Simulation summary

Q: What does HSE06 give for trigonal PbSi5Ge6 (space group P3m1) (at a pressure of 1.5 GPa)?
A: The theoretical E_gap is 0.00 eV.

Q: What does r2SCAN give for rhombohedral Ru4Ti3Mg (space group R-3m) (biaxially strained by +2% in the (0001) plane)?
A: The average volume per atom is 14.7 A^3/atom.

Task: estimate the PBEsol result for Mn2FePd9 (space group P-3m1).
Answer: average volume per atom 14.2 A^3/atom

Q: What does PET-OMat-S (machine-learned potential) give for trigonal In2Al6As7Bi (space group P3m1)?
A: The average volume per atom is 25.9 A^3/atom.

Task: estimate the r2SCAN+rVV10 result for triclinic C7H9NO2S (space group P1) (at a pressure of 3 GPa).
Answer: theoretical E_gap 4.11 eV

Q: What does PBEsol give for monoclinic Cd2Ge2Sb3P (space group C2)?
A: The average volume per atom is 28.5 A^3/atom.

Task: estimate the MACE-MPA-0 (machine-learned potential) result for orthorhombic La2MgSrO5 (space group Immm).
Answer: incompressibility 107 GPa

Task: estimate the OFR2 result for tetragonal AlZn3La (space group I4mm) (at a pressure of 4 GPa).
Answer: theoretical E_gap 0.00 eV

Q: What does PBEsol give for Cd3Zn2Se3Te2 (space group Cm) (-2.25% uniaxial strain along [100])?
A: The directional harmonic mean hole mass ⟨1/mh*⟩⁻¹ is 0.400 m₀, the strain energy is 2.747 meV per atom and the tension-positive uniaxial stress is -1.355 GPa.

Task: estimate the HSE03 result for hcp Cu.
Answer: average volume per atom 12.0 A^3/atom
Experiment gives Cu (Fm-3m) a volume of 11.81 Å³/atom (diffraction).

Task: estimate the r2SCAN result for tetragonal Ga4MoVTi (space group I-4m2).
Answer: mean density of states in a window of roughly ±0.2 eV centred on EF 0.601 states/eV per atom

Q: What does PBEsol give for spinel Al2CdO4 (at a pressure of 4 GPa)?
A: The electron effective mass m* is 0.31 m₀.

Q: What does r2SCAN0 give for tetragonal WIn2O6 (space group I-42m)?
A: The theoretical minimum direct energy gap is 5.050 eV.

Task: estimate the HSE06 result for monoclinic HgZn3SSe3 (space group Pm).
Answer: density ρ 5.812 g/cm³, average nearest-neighbor distance ⟨dNN⟩ 2.439 angstrom, lattice parameter along the a axis 6.689 angstrom, b-axis length 4.044 angstrom, c 7.031 angstrom and conventional unit cell angle β 90.00 degrees

Task: estimate the PET-OMAD-S (machine-learned potential) result for B6As5Sb (space group Cm) (remark: without LO-TO splitting).
Answer: highest Γ-point phonon frequency 711 cm^-1

Task: estimate the PBE0 result for monoclinic Ta2SrO6 (space group C2/m) (under biaxial strain of +1.5% in the (100) plane, other dimensions fixed).
Answer: theoretical E_gap 6.44 eV
When unstrained Ta2SrO6 (orthorhombic, Pnma) is measured, the band gap is 4.4 eV.

Q: What does LDA give for L10 NiFe (space group P4/mmm) (+1.12% shear strain between [100] and [001])?
A: The mean density of states in a window of roughly ±0.2 eV centred on EF is 0.712 states/eV per atom, the mean magnitude of the group velocity on the Fermi surface is 4.147 10⁵ m/s, the spin polarization near the Fermi level is -18.75 % and the highest spin moment of any atom is 2.409 μ_B.
Measurements on unstrained Fe0.5Ni0.5 (alloy, Fm-3m) find an ordered moment of 2.6 μB (for Fe, neutron diffraction and magnetometry).

Q: What does PBEsol give for hexagonal Zn3Ga2RuLu3 (space group P-62m) (lattice fixed to that of Sc3RuGa2Zn3) (remark: doubtful)?
A: The arithmetic mean of the Voigt and Reuss shear moduli is 37.30 GPa, the aggregate Young's modulus Y (VRH) is 101.8 GPa, the Poisson's ratio (Voigt–Reuss–Hill average) is 0.364, the polycrystalline longitudinal sound velocity is 4.079 km/s, the vt (polycrystal) is 1.884 km/s and the θD^el is 246.3 K.

Task: estimate the r2SCAN result for tetragonal FeRh4La2As3 (space group P-4m2).
Answer: lattice parameter along the a axis 4.224 angstrom, c 10.23 angstrom, density ρ 8.826 g/cm³ and average nearest-neighbor distance ⟨dNN⟩ 2.621 angstrom

Q: What does r2SCAN+D3(BJ) give for Ga2TeS (space group P3m1) (P3m1 order with 33% unlike pairs)?
A: The theoretical E_gap is 0.17 eV.

Q: What does PBEsol give for tetragonal BiIn2Te (space group P4/mmm)?
A: The ΔHf is -0.13 eV atom⁻¹.

Q: What does LDA give for monoclinic Bi2ScSeS3Cl (space group Cm) (biaxially strained by +1.5% in the (001) plane)?
A: The theoretical E_gap is 1.50 eV.

Q: What does PET-OMat-S (machine-learned potential) give for monoclinic SbGaS2Se (space group Cm)?
A: The lowest q = 0 optical phonon frequency ν_opt (minus sign if imaginary) is 48.18 cm^-1.

Q: What does WC give for tetragonal GaMnGe (space group P4/nmm) (biaxially strained by +2.4% in the (001) plane)?
A: The mean density of states in a window of roughly ±0.2 eV centred on EF is 0.716 states/eV per atom, the spin polarization near the Fermi level is -60.42 %, the highest spin moment of any atom is 1.668 μ_B, the magnetocrystalline anisotropy energy (positive for an easy axis) is 0.080 meV per atom, the MAE per unit volume (positive for easy-axis anisotropy) is 0.847 MJ/m³ and the orbital contribution to the magnetic moment of the most magnetic element is 0.033 μ_B.
Experimentally, unstrained GaMnGe (Cu2Sb type, P4/nmm) has an ordered moment of 1.66 μB (for Mn, M(I) site).